Computed values

Crystal & Space group & System & expt. & Method & Result \\
\hline
Nb2CoRhB2 & Pmc21 & - & - & r2SCAN & modulus of elasticity in shear 136 GPa; elastic modulus (E) 348 GPa \\
Cs3Au3Sb2 & Cmcm & - & - & r2SCAN & density 6.32 g cm⁻³; decomposition energy (negative if stable) -41 meV/atom; cohesive energy per atom 2.76 eV atom⁻¹ \\
half-Heusler ZrCoAs & - & - & - & LDA & formation energy per atom -0.99 eV atom⁻¹ \\
Li3NiOF3 & P4/mmm & compare: mixture & - & BEEF-vdW & formation energy calculated with the BEEF-vdW functional -2.408 eV atom⁻¹; formation energy uncertainty from the BEEF-vdW ensemble 0.235 eV atom⁻¹; uncertainty in the energy above the competing-phase mixture 8 meV/atom; ensemble probability of stability against decomposition into its competing phases 0.0 % \\
Mo3CoB3 & Cmcm & - & - & r2SCAN & average volume per atom 10.2 A^3/atom \\
Sr3Rh4As4 & R3 & - & - & r2SCAN & average volume per atom 24.9 A^3/atom \\
RaBaF4 & R-3m & - & - & DD-r²SCANH with spin-orbit coupling & theoretical bandgap 10.82 eV \\
KGeCl3 & P2_1/m & gap: G0W0, wavelength: 589, thickness: 500 & - & r²SCAN with independent particles and G0W0's gap, at long wavelengths & long-wavelength refractive index (IPA) 1.70; independent-particle birefringence Δn in the long-wavelength limit 0.073 \\
K2Mn3S4 & Ibam & - & - & r²SCAN+rVV10 & average volume per atom 22.8 A^3/atom \\
Li3Ca4Mg5 & P-6m2 & - & - & r2SCAN & average volume per atom 28.3 A^3/atom \\
Hf2Mn3Fe & P6_3/mmc & - & - & r2SCAN & largest atomic magnetic moment 2.94 μ_B; saturation magnetisation μ_0M_s 0.53 T; magnitude of the spin polarization at the Fermi level 1 %; magnetic energy difference ΔE = E_other − EFM (lowest-energy other order) -84.4 meV per magnetic atom \\
Gd3ZnAl & P42nm & - & - & PBE & magnetic moment 4.68 μB per atom \\
Cs2(BF4)Cl & I4/mcm & - & - & r2SCAN & density 3.09 g cm⁻³; decomposition energy (negative if stable) 53 meV/atom; cohesive energy per atom 4.50 eV atom⁻¹ \\
AuVS2 & P6_3/mmc & - & volume = 16.49 Å³/atom (diffraction) & PBE & average volume per atom 17.0 A^3/atom \\
Li5Nd4C & I4mm & - & - & r²SCAN+rVV10 & formation energy per atom 0.01 eV atom⁻¹ \\
Ni2TaTe2 & Pnma & - & - & PBE & density 8.87 g cm⁻³; decomposition energy (negative if stable) 93 meV/atom; cohesive energy per atom 4.78 eV atom⁻¹; density of states at the Fermi energy 0.69 per eV per atom \\
KVMoO6 & P-1 & - & - & HSE06 & theoretical direct gap Eg^dir 4.31 eV \\
RbFeZnP2 & Cccm & - & - & r2SCAN & decomposition energy (negative if stable) 15 meV/atom \\
CaNi4P2 & P4_2/mnm & - & - & r²SCAN+rVV10 & theoretical bandgap 0.00 eV \\
SrScF5 & C2/c & - & - & r²SCAN+rVV10 & theoretical direct gap Eg^dir 7.27 eV \\
NbNiAs2 & Pnma & - & - & r2SCAN & dissimilarity of the filled nickel d states to those of palladium 0.31 eV \\
MnBe4Zn & F-43m & - & - & PBE & average volume per atom 9.5 A^3/atom \\
CsInSe2 & Immm & - & - & r²SCANh & theoretical direct gap Eg^dir 2.78 eV; density 4.28 g cm⁻³ \\
Co2ZrIn & Fm-3m & - & - & PBE & formation energy per atom -0.27 eV atom⁻¹ \\
Li3Nb2B6 & P-6m2 & - & - & r2SCAN & magnetic moment 0.00 μB per atom \\
Ca2CuO3 & Immm & - & - & PBE & formation energy per atom -2.17 eV atom⁻¹ \\
PbFe2O4 & R-3 & - & - & r²SCAN+U & magnetic moment 0.00 μB per atom \\
α-Cr2O3 & - & element: Cr & - & PBEsol+U+V & average U value from linear response theory 6.57 eV; mean extended Hubbard parameter V for metal–ligand pairs (linear response) 1.08 eV; d-projected weight at the valence-band maximum (VBM) within PBEsol+U+V 20 % \\
SrCu2Ge2 & I4/mmm & - & - & r2SCAN & density 6.49 g cm⁻³; decomposition energy (negative if stable) -15 meV/atom; cohesive energy per atom 3.87 eV atom⁻¹; density of states at the Fermi energy 0.31 per eV per atom \\
CuScSe2 & P3m1 & - & - & HSEsol & average volume per atom 20.5 A^3/atom \\
NaTlTe2 & I4/mcm & - & - & HSE06 & theoretical direct gap Eg^dir 0.41 eV \\
CrSeI & P6_3mc & - & - & r²SCAN+rVV10 & average volume per atom 25.9 A^3/atom \\